Simulation summary

magnetite (Fe₃O₄) | revPBE | net spin moment: 0.6 μ_B/atom [experiment: saturation moment per atom 0.5814 μB (cubic inverse spinel)]
rock-salt AgBr (Fm-3m) | PBE+D3 | ΔEf: -0.3 eV per atom [experiment: formation enthalpy -100.4 kJ/mol (298.15 K)]
Pb4(BO3)2(SO4) (P21/c) | r²SCAN0 | calculated energy gap: 5.2 eV [experiment: band gap 4.03 eV (monoclinic)]
TaCl5 (C2/m) | optB88-vdW | ΔEf: -1.6 eV per atom [experiment: formation enthalpy -858 kJ/mol (monoclinic)]
gamma-Sn₃N₄ | r²SCAN | ΔEf: 0.1 eV per atom
rock salt CoO | GGA-PBE | spin contribution to the Co magnetic moment: 2.35 μ_B [experiment: ordered moment 3.8 μB (rock salt, for Co)]
Ba₂BiInS₅ (Cmc2₁) | revPBE+D3 | a-axis length: 4.151 Å | lattice constant b: 18.147 Å | c-axis lattice parameter: 12.695 Å [experiment: a = 4.253, b = 18.252, c = 12.685 Å (293 K, diffraction, on the paper's own axes)]
sigma-phase Ta₂Al | OFR2 | ΔEf: -0.3 eV per atom [experiment: formation enthalpy -34.2 kJ/mol (298 K, Knudsen effusion mass spectrometry)]
hexagonal LaBr₃ | B3LYP | calculated energy gap: 5.0 eV [experiment: optical gap 5.4 eV (10 K, synchrotron luminescence excitation spectra)]
Sr(NO₃)₂ (Pa3̄), based on the r²SCAN-rVV10 crystal structure | r²SCAN | high-frequency dielectric constant ε∞: 2.51 [experiment: electronic permittivity 2.46]
Fe₂BP₃O₁₂ (P6₃/m) | revPBE+D3 (remark: D3 may have made this false) | a-axis length: 8.045 Å | c-axis lattice parameter: 7.538 Å [experiment: a = 8.035, c = 7.416 Å (293 K, diffraction)]
orthorhombic KClO₄ | B3LYP | calculated energy gap: 7.9 eV [experiment: band gap 6.0 eV (approximate value)]